crystal	symmetry	case	theory	remark	calculated band gap [eV]	lab value
At1 Po1 Rh1	C2/m	ultrathin sheet, 1 ML	rev-vdW-DF2	-	0.75	-
Ca1 La2 Pd1 Pt2 Sn3	Amm2	(010) surface, 13.1 Å thin film	HISS	-	0.00	-
Hf2 Se7 Te3 Zr3	Cm	ultrathin sheet, 2-layer stack	HSE06+D3(BJ)	-	0.35	-
Pt2 Sc1 Zn1	P4/mmm	-	OFR2	-	0.00	-
S1 Sb1 Sc1 Se2	Pm	-	HSE06+D3	-	1.22	-
FeSi-type RuGe	-	-	optB86b-vdW	doubtful: the gap is so narrow that the bands may be crossed or inverted	0.12	band gap 0.15 eV (B20 cubic, ceramic, electrical resistivity)
MnP-type tungsten phosphide	Pnma	(110) surface, 5.6 Å thin film	HSE06	-	0.00	bulk WP (B31, Pnma): band gap 0 eV (a metal, no gap)
Al4 Ga2 In1 N10 Sc3	C2	-	PBEsol	doubtful: it relaxed to a cell whose proportions differ from the given one's by over 8%	2.50	-
In3 Pd2 Sr2	C2/m	(001) surface, 13.9 Å thin film	HSE06	-	0.00	-
As3 Ga1 In3 N1	P1	-	AM05	-	0.00	-
C1 Si1 V3	Pnma	(001) surface, 22.2 Å thin film	rev-vdW-DF2	-	0.00	-
As1 P1 Sr2 Zn1	Cmc21	(110) surface, 16.3 Å thin film	HSE06	-	1.28	-
Ag2 Sc1 Y3	P4/mmm	(110) surface, 10.1 Å thin film	HSEsol	-	0.00	-
Au1 Ir1 Sn4	-	(101) slab, ~11 Å thick ({111} of the parent cubic lattice), outermost Sn replaced by Ge	HSE06	-	0.00	-
Nb4 Pt1	C2/m	(100) surface, 6.6 Å thin film	SOGGA	-	0.00	-
C1 In2 Y6	Fm-3m	(111) surface, 5.6 Å thin film	HISS	-	0.00	-
Na2HfI6	R-3	-	evGW0@r2SCAN	-	4.39	-
Mg2 Rh1 Sr1	Cmcm	-	r2SCAN	-	0.00	-
As1 Sc2 Te1	R-3m	(11-20) surface, 13.8 Å thin film	r2SCAN+rVV10	-	0.00	-
MnPt5P	P4/mmm	-	HSE06	-	0.00	-
AgIBr2	C2/m	(100) surface, 7.4 Å film	PBEsol+D3(BJ)	-	0.44	-
RhPdO2	R-3m	(10-10) surface, 3.5 Å film	HISS	-	0.00	bulk RhPdO2 (R-3m): band gap 0 eV (metallic, no gap)
CaSc4Pd5	P4/mmm	(110) surface, 7.0 Å film	HSE06	-	0.00	-
Cd1 Se3 Sn2	I4/mmm	-	HSE06	-	0.00	-